Calculated properties

ordered In$_{0.5}$Ga$_{0.5}$Se (P$\bar{3}$m1) / MACE-MPA-0+D3(BJ) (machine-learned potential) / bulk modulus B$_0$ 34 GPa
(0 1 0) Al$_6$As$_3$SbP$_2$ surface (Cm), 18.1-Å-thick slab / DFT-PBE / VBM depth below vacuum 4.94 eV
ordered In$_{0.5}$Ga$_{0.5}$S$_{0.5}$Se$_{0.5}$ (R3m), atomically thin sheet, number of layers: 1 / PET-OMAD-S+D3(BJ) (machine-learned potential) / cleaving energy 0.47 J/m2
(0 1 0) ordered Sc$_{0.75}$Al$_{0.25}$N surface (P2$_1$/m), 7.7-Å-thick slab / DFT-PBEsol / VBM depth below vacuum 3.44 eV
SbNbS$_4$ (P$\bar{6}$m2), P$_\text{S}$ (next to 3 Sb), 1-in-16 replacement / DFT-PBE (remark: doubtful: it includes the strain energy of another functional's geometry) / substitutional energy 0.58 eV
MgCr$_2$O$_4$ (Fd$\bar{3}$m), Mn$_\text{Cr}$, 12.5% Mn substitution / mBJ (remark: not the ground state) / calculated largest eigenvalue gap in the neighborhood of the Fermi level 1.880 eV / calculated energy gap between occupied and unoccupied states 1.880 eV; vs lab value: MgCr2O4 (Fd-3m): band gap = 3.47 eV (nanostructure, UV-vis absorbance)
(0001) β-Si$_3$N$_4$ surface, 7.3-Å-thick slab / HSEsol / VBM depth below vacuum 6.68 eV
Al2AsP (P3m1), (11-20) surface, 9.8 Å film / DFT (LDA) / E$_{surf}$ 0.89 J/m2
PdSe2 (Pa-3), (100) surface, 12.4 Å film / DFT-PBE / E$_{surf}$ 0.21 J/m2
PbSnO$_2$ (P4mm) / DFT-PBEsol / calculated minimum direct band gap 1.770 eV
ordered W$_{0.25}$Mo$_{0.75}$SeTe (P3m1), W$_\text{i}$[0], supercell size: 36 atoms, reference: pure elements / DFT-r2SCAN (remark: doubtful: it includes the strain energy of another functional's geometry) / ΔE$_f$ 3.60 eV
(10$\bar{1}$0) wurtzite SnC surface (P6$_3$mc), 15.4 Å thick hydrogen-passivated film / PBE+D3 / VBM depth below vacuum 4.44 eV
(1 1 0) Mo surface, 20.1-Å-thick slab / optB86b-vdW / mean density of states in a window of roughly ±0.2 eV centred on E$_F$ 0.779 states/eV per atom
(11$\bar{2}$0) ordered Cd$_{0.2}$Hg$_{0.2}$Zn$_{0.6}$S surface (R3m), 7.8-Å-thick slab / DFT-PBEsol / EA 4.18 eV
SnGeSbGaTe5 (P3m1) / rVV10 / cell volume per atom 31.1 A^3/atom
EuY$_2$Se$_4$ (I$\bar{4}$2d), Ca$_\text{Y}$, 1-in-8 replacement / DFT-PBE / total magnetic moment per cell 27 μ_B / largest single-site spin moment (m$_{max}$) 6.650 μ_B
(0001) GaP surface (R$\bar{3}$m), 6.4-Å-thick slab / PBE+D3 / VBM depth below vacuum 4.53 eV; vs lab value: GaP (F-43m): ionisation energy = 5.83 eV (photothreshold)
NbMo$_2$, (10$\bar{1}$0)-oriented film, t$_{film}$ ≈ 12 Å, surface ∥ parent {211}_cubic, outermost Mo → Ta / DFT (LDA) / mean density of states in a window of roughly ±0.2 eV centred on E$_F$ 0.909 states/eV per atom
SnCuS$_2$ (P4mm), atomically thin sheet, number of layers: 1 / rev-vdW-DF2 (remark: doubtful) / mean density of states in a window of roughly ±0.2 eV centred on E$_F$ 0.272 states/eV per atom
SrCa$_3$Al$_6$O$_{13}$ (R3m) / SevenNet-l3i5 (machine-learned potential) / cell volume per atom 15.6 A^3/atom
(0 0 1) CaBi$_2$ surface (Cmcm), 11.3-Å-thick slab / DFT-PBEsol / work function 3.82 eV
(1 1 1) L12 TaCo$_3$ surface, 4.1-Å-thick slab / PET-OMat-S (machine-learned potential) / E$_{surf}$ 2.35 J/m2
BiSbSeTe$_2$ (P1), Mg$_\text{Bi}$ (next to 1 Se and 5 Te), 1-in-6 replacement / PBE+D3(BJ) / calculated largest eigenvalue gap in the neighborhood of the Fermi level 0.249 eV / calculated energy gap between occupied and unoccupied states 0.000 eV
TiCoCuAl (P4mm) / RPBE / cell volume per atom 13.5 A^3/atom
Th3Rh3Al2Ga (Amm2) / DFT-r2SCAN / cell volume per atom 20.4 A^3/atom
In$_2$GaAs$_2$Sb (Imm2) / r²SCAN+D3(BJ) (remark: doubtful: it includes the strain energy of another functional's geometry) / formation energy -0.32 eV atom⁻¹
ordered Hf$_{0.125}$Zr$_{0.125}$Ti$_{0.75}$N (P2/m) / DFT-PBE / cell volume per atom 10.2 A^3/atom
CoB (Pnma), Fe$_\text{Co}$, 6.25% Fe substitution / DFT-PBEsol (remark: doubtful) / mean density of states in a window of roughly ±0.4 eV centred on E$_F$ 0.380 states/eV per atom
ordered Ta$_{0.5}$Nb$_{0.5}$N (P321) / DFT-PBEsol / mean density of states in a window of roughly ±0.4 eV centred on E$_F$ 0.127 states/eV per atom
Ta2O5 (Pmmn), (100) surface, 7.7 Å film / PET-OMAD-S+D3(BJ) (machine-learned potential) (remark: doubtful) / E$_{surf}$ 0.97 J/m2
VFe$_3$N (P4/mmm) / optB88-vdW (remark: doubtful) / calculated VBM–CBM gap 0.00 eV
(1 1 1) Si surface, 15.7 Å thick hydrogen-passivated film / DFT-r2SCAN / calculated minimum direct band gap 2.015 eV; vs lab value: bulk Si (Fd-3m): smallest direct gap = 3.4 eV (298 K, at Γ)